compound; symmetry; theory; bulk modulus [GPa]; experiment
WTaB₂; Amm2; DFT-PBE; 314; Ta0.5W0.5B (alloy, Cmcm): bulk modulus = 337 GPa (radial X-ray diffraction in a diamond-anvil cell)